DFT results

* CaPbTi2O6 (P4mm): GW (G0W0 from PBE) computed bandgap 3.4 eV
* ordered GeS0.2Te0.8 (#8), under biaxial strain of +1.2% in the (001) plane: LDA computed bandgap 0.4 eV
* CrOCl, sheet: HSE06 computed bandgap 3.4 eV
* Hf2GeTiO8 (Pm): HSE06 computed bandgap 5.0 eV
* Ga2NP (#156), under biaxial strain of +3% in the (0001) plane, other dimensions fixed: PBE computed bandgap 0.0 eV
* LuAl3O6 (R3): HSE06@PBE computed bandgap 7.1 eV
* SnTiPb2O6 (#25): GW (G0W0 from PBE) computed bandgap 3.3 eV
* PbF2 (Fm-3m): GW (G0W0 from PBE) computed bandgap 6.1 eV [measured: band gap = 5.0 eV (cubic)]
* ordered Sn0.5Si0.5C (#156), in the unit cell of PbSiC2: PBE0 computed bandgap 2.7 eV
* rhombohedral barium titanate (#160), under biaxial strain of +3% in the (0001) plane, other dimensions fixed: PBE0 computed bandgap 4.8 eV [measured: unstrained BaTiO3 (P4mm): band gap = 3.2 eV]
* Bi5SbS9, isolated sheet: HSE03 computed bandgap 1.3 eV
* ordered InP0.5As0.5 (#31), +1% uniaxial strain parallel to [100]: r2SCAN+rVV10 computed bandgap 0.3 eV
* CsCl-type thallium chloride: B3PW91 computed bandgap 3.0 eV [measured: band gap = 3.25 eV (CsCl structure, 4.2 K, indirect, X6+ to R6-)]
* cadmoindite (cadmium indium sulfide), in the unit cell of MgIn2S4: PBEsol computed bandgap 1.3 eV [measured: unstrained CdIn2S4 (thiospinel, Fd-3m): band gap = 2.3 eV (powder, UV-vis/NIR diffuse reflectance)]
* orthorhombic MgSiN2 (Pna21): HSE03 computed bandgap 5.3 eV [measured: band gap = 5.6 eV (X-ray emission and absorption)]
* Al2Ga (#139), under an applied pressure of 4 GPa: r2SCAN computed bandgap 0.0 eV
* CsLaNb2O7 (P4/mmm): RPBE computed bandgap 1.5 eV
* Pt2PdRuGe4 (#6): PBE computed bandgap 0.0 eV
* ordered Cd0.875Hg0.125S (#8), under biaxial strain of +2% in the (010) plane, other dimensions fixed: LDA computed bandgap 0.8 eV
* BiLi2SbO6 (#146), under biaxial strain of -1.6% in the (0001) plane: LDA computed bandgap 1.8 eV
* monoclinic rubidium molybdate, ε = +2.25% along [100], all other strain components zero: GLLB-SC computed bandgap 6.9 eV
* ordered Ga0.5Al0.5N (#156), under biaxial strain of -1.5% in the (0001) plane: revPBE+D3(BJ) computed bandgap 2.8 eV
* PbCsCl2Br perovskite (#123), -2% uniaxial strain parallel to [100]: SCAN computed bandgap 1.7 eV [measured: unstrained PbCsCl2Br (alloy, Pnma): band gap = 2.88 eV]
* Sn2ZrS6 (#12), under biaxial strain of -0.75% in the (001) plane: r2SCAN+D3(BJ) computed bandgap 1.1 eV
* ordered CdS0.25Se0.75 (#47): LDA computed bandgap 0.0 eV
* MgIn3 (P4/mmm), started as Cmmm: PBE+D3(BJ) computed bandgap 0.0 eV
* GaIn2P2As (#44): HSE06@PBE computed bandgap 0.8 eV
* ordered W0.25Mo0.75Ru3 (#25), ε = -3% along [001], all other strain components zero: PBEsol computed bandgap 0.0 eV
* HfSnS2Se2 (P3m1), -0.75% uniaxial strain along [11-20]: HSE06 computed bandgap 1.3 eV
* Ga2Al2Sb3As (Amm2): HSE06@PBE computed bandgap 0.8 eV
* Y3ScO6 (P3m1): HSEsol computed bandgap 5.4 eV
* Bi3In5 (#140), -1% uniaxial strain parallel to [110]: optB88-vdW computed bandgap 0.0 eV [measured: unstrained Bi3In5 (I4/mcm): band gap = 0 eV (a metal, no gap)]